First-principles data

According to LC-ωPBE, cubic boron antimonide (F4̄3m, no. 216) (on the r2SCAN structure) has a computed E_gap of 5.36 eV.
According to PBE0, CdI2-type hafnium ditelluride has a computed lowest direct bandgap of 1.72 eV.
According to RPA, α-zirconium (on the r2SCAN structure) has a bulk modulus of 98 GPa. In the lab, it shows a bulk modulus of 92 GPa (hcp (alpha), 300 K, XRD P-V-T data).
At the GGA-PBEsol level, orthorhombic KIn(TeO₃)₂ (Pnma, no. 62) shows a V/N of 15.9 Å^3/atom. In experiments on it, the volume is 16.01 Å³/atom (298 K, diffraction).
At the revPBE+D3 level, alpha-tin(II) sulfide (Pnma, no. 62) shows a V/N of 23.1 Å^3/atom. Experiment gives it a volume of 24.19 Å³/atom (diffraction).
According to BEEF-vdW, with its ensemble's spread, rhombohedral lithium tungsten oxide (R3̄, no. 148) has a formation enthalpy of -2.35 eV per atom. In the lab, it shows a formation enthalpy of -1604 kJ/mol (trigonal).
According to r2SCANh, pyrite-type NiSe2 (Pa-3) has a site-resolved spin magnetic moment of Ni of 1.42 μB.
At the GGA-PBEsol level, KZn4(BO3)3 (P2/c) shows a unit-cell edge length a of 6.928 angstrom, a b-axis lattice constant of 4.992 angstrom, a lattice parameter c of 12.535 angstrom and an interaxial angle β of 93.52 °.
According to MS2, B2 HfCo has a magnetic moment per atom of 0.50 μB per atom.
According to GGA-PBE, cubic iron(II) aluminate (Fd3̄m, no. 227) has a formation enthalpy of -2.37 eV per atom. As measured, it has a formation enthalpy of -1975 kJ/mol (cubic).
At the BLYP level, pyrochlore lanthanum hafnium oxide (Fd3̄m, no. 227) shows a V/N of 14.9 Å^3/atom.
According to r2SCANh, orthorhombic silver(I) tungstate (Pnn2, no. 34) (remark: the highest polar mode's) has a Γ-point TO mode frequency of 912 cm⁻¹.
At the B3LYP level, C15 GdIr₂ shows a magnetic moment per atom of 2.35 μB per atom. Experimentally, GdIr2 (Fd-3m) has a saturation moment per atom of 2.3 μB (MgCu2 type, 0 K).
At the LDA level, lakargiite (calcium zirconium oxide) shows a formation enthalpy of -3.67 eV per atom. In experiments on it, the formation enthalpy is -1767 kJ/mol (298 K, Kubaschewski's thermochemical tables).
According to vdW-DF2, orthorhombic tungsten telluride (Pmn2₁, no. 31) has a formation enthalpy of 0.02 eV per atom. In experiments on WTe2 (Pmn21), the formation enthalpy is -0.131 eV/atom (single crystal, 298.15 K, fluorine combustion calorimetry).
According to r2SCAN+D4, trigonal EuMg₂Sb₂ (P3̄m1, no. 164) has a unit-cell edge length a of 4.686 angstrom and a lattice parameter c of 7.672 angstrom. As measured, EuMg2Sb2 (P-3m1) has a = 4.653, c = 7.667 Å (trigonal CaAl2Si2-type, single crystal, 6.6 K, single-crystal neutron diffraction).
At the vdW-DF2 level, spinel zinc manganite shows a site-resolved spin magnetic moment of Mn of 3.13 μB.
At the BLYP level, delafossite silver indium oxide shows a formation enthalpy of -1.09 eV per atom.
At the RPA level, NaCl-type sodium bromide (on the r2SCAN+rVV10 structure) shows an atomization energy per atom of 2.97 eV per atom. Measurements on NaBr (Fm-3m) find a cohesive energy of 3 eV per atom (NaCl type).
At the vdW-DF-cx level, Bi12TiO20 (I23) shows a second-order elastic constant C33 of 130 GPa, a second-order elastic constant C44 of 26.4 GPa and a second-order elastic constant C66 of 26.4 GPa. As measured, Bi12TiO20 (I23) has a C44 of 24 GPa (295 K).
According to revPBE+D3, titanite (calcium titanium silicate) (C2/c, no. 15) has a second-order elastic constant C33 of 239 GPa, a second-order elastic constant C44 of 47.3 GPa and a second-order elastic constant C66 of 63.2 GPa.
According to RPBE, cubic thallium vanadium sulfide (I4̄3m, no. 217) has a V/N of 30.9 Å^3/atom. In the lab, Tl3VS4 (I-43m) shows a volume of 26.41 Å³/atom (diffraction).
At the revPBE+D3 level, chalcopyrite lithium gallium telluride shows a V/N of 28.3 Å^3/atom.
At the HSE level, AlB2-type magnesium diboride shows a unit-cell edge length a of 3.075 angstrom and a lattice parameter c of 3.479 angstrom. In the lab, it shows a = 3.084, c = 3.526 Å (polycrystal, undoped Fe-sheathed tape, minor MgO, XRD).
According to r2SCANh, Zn3As2 (P42/nmc) has a formation enthalpy of -0.25 eV per atom. When it is measured, the formation enthalpy is -136 kJ/mol.
According to PBE0, titanite-type CaSi₂O₅ (C2/c, no. 15) has a computed E_gap of 7.70 eV.
At the AM05 level, chalcopyrite copper gallium selenide shows a second-order elastic constant C33 of 94.2 GPa, a second-order elastic constant C44 of 42.5 GPa and a second-order elastic constant C66 of 42.9 GPa.
At the r²SCAN level, Cr23C6 (Fm-3m) shows a unit-cell edge length a of 10.657 angstrom. In the lab, it shows a = 10.66 Å (face-centred cubic).
At the optB88-vdW level, triclinic Ba₂B₁₀O₁₇ (P1̄, no. 2) shows a unit-cell edge length a of 6.737 angstrom, a b-axis lattice constant of 9.857 angstrom, a lattice parameter c of 10.022 angstrom, an α of 77.11 °, an interaxial angle β of 83.29 ° and a unit-cell parameter γ of 73.58 °.
According to r2SCAN+U, rock-salt MnO (Fm-3m) has a unit-cell edge length a of 4.442 angstrom. As measured, MnO (Fm-3m) has a = 4.44 Å (fcc lattice).
According to LDA, corundum (aluminum oxide) has a bulk modulus of 258 GPa. Measurements on it find a bulk modulus of 251 GPa (trigonal, polycrystal, 293 K).
At the rev-vdW-DF2 level, monoclinic tungsten dioxide shows a unit-cell edge length a of 5.586 angstrom, a b-axis lattice constant of 4.924 angstrom, a lattice parameter c of 5.683 angstrom and an interaxial angle β of 120.63 °. Experimentally, it has a = 5.557, b = 4.899 Å (single crystal, 104 K, synchrotron single-crystal X-ray diffraction, on the paper's own axes).